Q: What does r2SCAN+U+rVV10 give for CoMoOF5 (space group P1)?
A: The modulus of rigidity (G) is 30 GPa and the elastic modulus (E) is 68 GPa.

Task: estimate the r2SCAN+rVV10 result for MnScCrTe₄ (space group #74).
Answer: modulus of rigidity (G) 18 GPa and elastic modulus (E) 49 GPa

Task: estimate the r2SCAN+U result for Mo₃O₈ (space group #12).
Answer: net magnetic moment μ 0.0 Bohr magnetons per atom

Q: What does r²SCAN give for Co₆RhPd (space group #225)?
A: The modulus of rigidity (G) is 87 GPa and the elastic modulus (E) is 228 GPa.

Q: What does r²SCAN give for Mg5VO6 (space group P4/mmm)?
A: The calculated density is 3.94 g/cm^3, the energy relative to competing phases is 15 meV atom⁻¹ and the cohesive energy is 5.36 eV/atom.

Task: estimate the r2SCAN+rVV10 result for Ag₂Se (space group #62).
Answer: net magnetic moment μ 0.0 Bohr magnetons per atom

Q: What does PBEsol give for Y₂MoFe₃ (space group #194)?
A: The calculated density is 7.65 g/cm^3, the energy relative to competing phases is 51 meV atom⁻¹ and the DOS(EF) is 0.65 per eV per atom.

Q: What does r2SCAN+rVV10 give for V₂OS₃ (space group #12)?
A: The volume is 16 A^3/atom.

Task: estimate the r2SCAN+U result for PbLa3W4O14 (space group C2/m).
Answer: heat of formation -2.6 eV/atom

Q: What does PET-OMat, harmonic, on a structure that the potential relaxed and DFT didn't give for SrSc₃As₃ (space group #12)?
A: The frequency of the softest zone-centre optic mode with a machine-learning interatomic potential (negative when imaginary) is -41 cm^-1, the maximum phonon frequency at Γ from a machine-learned interatomic potential (no NAC) is 287 cm^-1, the MLIP-predicted frequency of the softest cell-doubling mode (negative for an unstable mode) is -47 cm^-1, the MLIP minimum phonon frequency ω_min (negative if imaginary, otherwise 0) is -47 cm^-1 and the phonon ω_max (MLIP) is 291 cm^-1.

Q: What does r2SCANh give for MgAl₂S₄ (space group #227)?
A: The heat of formation is -1.4 eV/atom.

Task: estimate the r2SCAN+U result for MgTi₃O₄ (space group #62).
Answer: net magnetic moment μ 0.0 Bohr magnetons per atom

Task: estimate the r²SCAN result for a NbIrCu(210) slab (space group #62).
Answer: surface energy γ 2.0 J/m^2

Task: estimate the r²SCAN result for the (201) surface of Fe2GeO5 (space group P42/mbc) (remark: perhaps lowered by a distortion).
Answer: surface energy γ 1.1 J/m^2

Task: estimate the r²SCAN result for V₄Si (space group #155).
Answer: net magnetic moment μ 0.0 Bohr magnetons per atom

Q: What does HSE06 give for Si₃N₄ (space group #31)?
A: The theoretical direct gap Eg^dir is 5.77 eV.
As measured, Si3N4 (Fd-3m) has a band gap of 4.85 eV (powder, soft X-ray emission and absorption).